{"compound": "AlB3As4", "space_group": "P-43m", "method": "DFT-r2SCAN", "ρ [g/cc]": 4.663, "avg. NN distance rNN [angstrom]": 2.162, "a-axis length [angstrom]": 5.038, "B-site bond length averaged over the 4 nearest neighbours [angstrom]": 2.139}
{"compound": "Pb4BeS4Se", "space_group": "Cm", "method": "DFT-PBEsol", "ρ [g/cc]": 6.912, "avg. NN distance rNN [angstrom]": 2.500, "a-axis length [angstrom]": 14.50, "unit-cell parameter b [angstrom]": 4.008, "unit-cell parameter c [angstrom]": 10.36, "β angle of the conventional unit cell [deg]": 123.5}
{"compound": "γ-TiCu", "space_group": "P4/nmm, tetragonal", "method": "DFT-PBE", "ρ [g/cc]": 6.387, "avg. NN distance rNN [angstrom]": 2.609, "a-axis length [angstrom]": 3.127, "unit-cell parameter c [angstrom]": 5.925, "smallest separation between any copper atom and another atom [angstrom]": 2.572, "experiment": "a = 3.12, c = 5.92 Å (B11); TiCu (amorphous): density 6.25 g/cm³"}
{"compound": "CuAlCl2Br2", "space_group": "Cm, monoclinic", "method": "PBE+D3(BJ)", "ρ [g/cc]": 3.825, "avg. NN distance rNN [angstrom]": 2.395, "a-axis length [angstrom]": 12.05, "unit-cell parameter b [angstrom]": 3.576, "unit-cell parameter c [angstrom]": 6.552, "β angle of the conventional unit cell [deg]": 98.91}
{"compound": "GeTe", "space_group": "P63mc", "method": "DFT-PBEsol", "ρ [g/cc]": 5.067, "avg. NN distance rNN [angstrom]": 2.798, "a-axis length [angstrom]": 5.012, "unit-cell parameter c [angstrom]": 6.033, "smallest separation between any germanium atom and another atom [angstrom]": 2.798, "experiment": "GeTe (rhombohedral, R3m): density 6.19 g/cm³"}
{"compound": "SrZnRuO4", "space_group": "I4mm, tetragonal", "method": "DFT-PBEsol", "ρ [g/cc]": 6.066, "avg. NN distance rNN [angstrom]": 1.960, "a-axis length [angstrom]": 3.767, "unit-cell parameter c [angstrom]": 12.27, "d_avg (Zn site to first-shell neighbours) [angstrom]": 1.901}
{"compound": "WZr3Te8", "space_group": "Imm2, orthorhombic", "method": "rev-vdW-DF2", "ρ [g/cc]": 7.050, "avg. NN distance rNN [angstrom]": 2.848, "a-axis length [angstrom]": 3.790, "unit-cell parameter b [angstrom]": 27.85, "unit-cell parameter c [angstrom]": 6.598, "Zr-site bond length averaged over the 6 nearest neighbours [angstrom]": 2.903}
{"compound": "ScV2N2Cl", "space_group": "P-6m2, hexagonal", "method": "DFT-PBE", "ρ [g/cc]": 4.648, "avg. NN distance rNN [angstrom]": 2.088, "a-axis length [angstrom]": 3.074, "unit-cell parameter c [angstrom]": 9.183, "Cl-site bond length averaged over the 2 nearest neighbours [angstrom]": 2.238}
{"compound": "SnSrTi2O6", "space_group": "P4mm, tetragonal", "method": "DFT-PBEsol", "ρ [g/cc]": 5.464, "avg. NN distance rNN [angstrom]": 2.013, "a-axis length [angstrom]": 3.873, "unit-cell parameter c [angstrom]": 8.065, "Sn-site bond length averaged over the 12 nearest neighbours [angstrom]": 2.799}
{"compound": "RuPt2Te6", "space_group": "C2/m, monoclinic", "method": "DFT-PBE", "ρ [g/cc]": 9.133, "avg. NN distance rNN [angstrom]": 2.671, "a-axis length [angstrom]": 21.07, "unit-cell parameter b [angstrom]": 4.004, "unit-cell parameter c [angstrom]": 5.418, "β angle of the conventional unit cell [deg]": 90.13}
{"compound": "PbHf2SiO8", "space_group": "P2, monoclinic", "method": "DFT-PBE", "ρ [g/cc]": 8.602, "avg. NN distance rNN [angstrom]": 1.928, "a-axis length [angstrom]": 4.744, "unit-cell parameter b [angstrom]": 5.685, "unit-cell parameter c [angstrom]": 5.158, "β angle of the conventional unit cell [deg]": 91.87}
{"compound": "tungsten(IV) sulfide (WS2)", "space_group": "Pa-3, cubic", "system": "at 1 gigapascals", "method": "rev-vdW-DF2", "ρ [g/cc]": 8.083, "avg. NN distance rNN [angstrom]": 2.416, "smallest separation between any tungsten atom and another atom [angstrom]": 2.416, "experiment": "WS2 (P63/mmc) at ambient pressure: density 7.73 g/cm³"}
{"compound": "lithium iodide (LiI)", "space_group": "Fm-3m, cubic", "method": "DFT-PBEsol", "ρ [g/cc]": 4.320, "avg. NN distance rNN [angstrom]": 2.952, "a-axis length [angstrom]": 5.904, "I-site bond length averaged over the 6 nearest neighbours [angstrom]": 2.952, "experiment": "density 4.06 g/cm³ (298 K), a = 6 Å (rock salt, X-ray diffraction)"}
{"compound": "ordered Sc0.75Al0.25N", "space_group": "P-43m, cubic", "system": "+1.5% uniaxial deformation along [110]", "method": "DFT-r2SCAN", "ρ [g/cc]": 3.348, "avg. NN distance rNN [angstrom]": 2.003, "shortest bond length from Sc to its first coordination sphere [angstrom]": 2.098, "first-shell Sc bond distance (max.) [angstrom]": 2.112, "average lateral strain [%]": -0.535}
{"compound": "bcc elemental iron", "method": "DFT-PBEsol", "ρ [g/cc]": 8.452, "avg. NN distance rNN [angstrom]": 2.425, "a-axis length [angstrom]": 2.800, "Fe-site bond length averaged over the 8 nearest neighbours [angstrom]": 2.425, "experiment": "density 7.874 g/cm³ (alpha), a = 2.866 Å (α (bcc), 298 K)"}
{"compound": "PbSiGe2", "space_group": "P3m1", "method": "DFT-PBE", "ρ [g/cc]": 5.840, "avg. NN distance rNN [angstrom]": 2.520, "a-axis length [angstrom]": 4.203, "unit-cell parameter c [angstrom]": 7.073, "Pb-site bond length averaged over the 4 nearest neighbours [angstrom]": 2.704}
{"compound": "VTe4", "space_group": "C2/c", "method": "r²SCAN+D3(BJ)", "ρ [g/cc]": 6.444, "avg. NN distance rNN [angstrom]": 2.690, "a-axis length [angstrom]": 14.08, "unit-cell parameter b [angstrom]": 11.82, "unit-cell parameter c [angstrom]": 7.304, "β angle of the conventional unit cell [deg]": 107.9}
{"compound": "TiZr2S3Se3", "space_group": "P3m1", "method": "rev-vdW-DF2", "ρ [g/cc]": 4.600, "avg. NN distance rNN [angstrom]": 2.563, "a-axis length [angstrom]": 3.634, "unit-cell parameter c [angstrom]": 17.78, "Zr-site bond length averaged over the 6 nearest neighbours [angstrom]": 2.617}
{"compound": "LiPt6Cd", "space_group": "P4/mmm, tetragonal", "method": "DFT-PBEsol", "ρ [g/cc]": 18.03, "avg. NN distance rNN [angstrom]": 2.711, "a-axis length [angstrom]": 3.903, "unit-cell parameter c [angstrom]": 7.800, "Cd-site bond length averaged over the 12 nearest neighbours [angstrom]": 2.803}
{"compound": "W3NbS7Se", "space_group": "P3m1, trigonal", "method": "PBE+D3(BJ)", "ρ [g/cc]": 7.321, "avg. NN distance rNN [angstrom]": 2.432, "a-axis length [angstrom]": 3.204, "unit-cell parameter c [angstrom]": 24.19, "Nb-site bond length averaged over the 6 nearest neighbours [angstrom]": 2.444}
{"compound": "Sc2Sb2SeTe5", "space_group": "Cm, monoclinic", "method": "PBE+D3(BJ)", "ρ [g/cc]": 6.265, "avg. NN distance rNN [angstrom]": 2.873, "a-axis length [angstrom]": 13.92, "unit-cell parameter b [angstrom]": 3.899, "unit-cell parameter c [angstrom]": 10.27, "β angle of the conventional unit cell [deg]": 91.88}
{"compound": "ZrNiH2", "space_group": "Cmmm, orthorhombic", "method": "DFT-PBEsol", "ρ [g/cc]": 7.305, "avg. NN distance rNN [angstrom]": 1.946, "a-axis length [angstrom]": 6.305, "unit-cell parameter c [angstrom]": 2.916, "Ni-site bond length averaged over the 5 nearest neighbours [angstrom]": 1.911}
{"compound": "ordered Sc0.6Al0.4N", "space_group": "R-3m, rhombohedral", "method": "DFT-PBEsol", "ρ [g/cc]": 4.279, "avg. NN distance rNN [angstrom]": 2.138, "a-axis length [angstrom]": 3.060, "unit-cell parameter c [angstrom]": 37.15, "Al-site bond length averaged over the 6 nearest neighbours [angstrom]": 2.096}
{"compound": "CaCu5-type LaCo5", "method": "DFT-PBE", "ρ [g/cc]": 8.278, "avg. NN distance rNN [angstrom]": 2.531, "a-axis length [angstrom]": 5.038, "unit-cell parameter c [angstrom]": 3.957, "La-site bond length averaged over the 18 nearest neighbours [angstrom]": 3.105, "experiment": "density 8.05 g/cm³ (CaCu5 type), a = 5.12, c = 3.98 Å"}
{"compound": "In2NP", "space_group": "P3m1, trigonal", "method": "DFT-PBEsol", "ρ [g/cc]": 5.662, "avg. NN distance rNN [angstrom]": 2.266, "a-axis length [angstrom]": 3.819, "unit-cell parameter c [angstrom]": 6.375, "d_avg (In site to first-shell neighbours) [angstrom]": 2.251}
{"compound": "Na2Pt", "space_group": "P63/mmc, hexagonal", "method": "DFT-PBE", "ρ [g/cc]": 6.164, "avg. NN distance rNN [angstrom]": 2.926, "a-axis length [angstrom]": 4.941, "unit-cell parameter c [angstrom]": 6.143, "d_avg (Na site to first-shell neighbours) [angstrom]": 3.152}
{"compound": "ordered ZnS0.5Se0.5", "space_group": "P3m1, trigonal", "system": "P3m1 site ordering, fraction of unlike pairs = 25%", "method": "DFT-PBEsol", "ρ [g/cc]": 4.826, "avg. NN distance rNN [angstrom]": 2.360, "a-axis length [angstrom]": 3.885, "unit-cell parameter c [angstrom]": 25.46}
{"compound": "ordered Mo0.5W0.5S2", "space_group": "P-6m2, hexagonal", "method": "PBE+D3(BJ)", "ρ [g/cc]": 6.510, "avg. NN distance rNN [angstrom]": 2.403, "a-axis length [angstrom]": 3.151, "unit-cell parameter c [angstrom]": 12.10, "Mo-site bond length averaged over the 6 nearest neighbours [angstrom]": 2.399}
{"compound": "vacancy-ordered double perovskite Rb2TeCl6", "space_group": "Fm-3m", "system": "-2.4% biaxial strain in the (001) plane", "method": "DFT-PBE", "ρ [g/cc]": 2.977, "avg. NN distance rNN [angstrom]": 2.801, "shortest bond length from Te to its first coordination sphere [angstrom]": 2.556, "first-shell Te bond distance (max.) [angstrom]": 2.572, "ε⊥ (normal to the (001) plane) [%]": 2.160, "experiment": "unstrained Rb2TeCl6 (Fm-3m): density 3.146 g/cm³"}
{"compound": "Sr6GaAs5", "space_group": "P63/mcm", "method": "DFT-PBEsol", "ρ [g/cc]": 4.049, "avg. NN distance rNN [angstrom]": 2.828, "a-axis length [angstrom]": 7.765, "unit-cell parameter c [angstrom]": 15.24, "d_avg (As site to first-shell neighbours) [angstrom]": 2.922}
{"compound": "CaCuO2", "space_group": "P4/mmm", "method": "DFT-PBEsol", "ρ [g/cc]": 4.881, "avg. NN distance rNN [angstrom]": 2.054, "a-axis length [angstrom]": 3.825, "unit-cell parameter c [angstrom]": 3.154, "Cu-site bond length averaged over the 4 nearest neighbours [angstrom]": 1.912, "experiment": "a = 3.85, c = 3.16 Å (tetragonal)"}
{"compound": "ordered Si0.5Ge2.5P4", "space_group": "Pm, monoclinic", "method": "DFT-r2SCAN", "ρ [g/cc]": 3.331, "avg. NN distance rNN [angstrom]": 2.298, "a-axis length [angstrom]": 9.848, "unit-cell parameter b [angstrom]": 3.750, "unit-cell parameter c [angstrom]": 9.892, "β angle of the conventional unit cell [deg]": 119.3}